compound  symmetry  case  experimental value  functional  remark  calculated band gap Eg [eV]
La2Mn2CGe2  C2/m  (010) surface, 4.1 Å film  -  HISS  -  0.00
Li₃Lu₃Se₅S  Cm  -  -  r2SCAN  -  2.12
potassium copper sulfide KCuS  Pnma  (001) facet, 9.3 Å slab  -  HSE06  -  2.18
calcium iridium oxide CaIrO₃  R3̄  (0001) facet, 14.5 Å slab  bulk CaIrO3 (post-perovskite, Cmcm): band gap 0.34 eV (resistivity)  HSE06  -  0.00
intermetallic Fe₈Pt (100)  I4/mmm  12.8 Å slab  -  HISS  -  0.00
sodium titanium oxide Na₂TiO₃  C2/c  (001) facet, 7.5 Å slab  -  LAK  -  3.90
CdGeN₂  -  (010)-oriented slab, around 14 Å in thickness, indices relative to the ordered structure's axes, outermost Cd exchanged for Hg  -  HSE06  -  2.09
intermetallic V₅Pd  Cmmm  -  -  optPBE-vdW  -  0.00
intermetallic YAg₂Al (110)  Fm3̄m  11.9 Å slab  -  LDA  -  0.00
Na3ScF6  P21/c  (001) surface, 4.1 Å film  -  HSE06  -  7.67
intermetallic MoCr (311)  Fd3̄m  3.6 Å slab  -  WC  doubtful  0.00
MgScRhPd  F-43m  -  -  r2SCAN+SOC  -  0.00
barium indium aluminum telluride BaInAlTe₄  P4/nbm  -  -  HSE06  -  1.67
Au2Sn3  R-3c  -  -  HSE06  -  0.00
Ca₃CdO₂S₂  Pmm2  -  -  HSE06  -  2.53
intermetallic RhPt₂Ni₂Al₅  P4/mmm  -  -  PBEsol+DMFT  -  0.00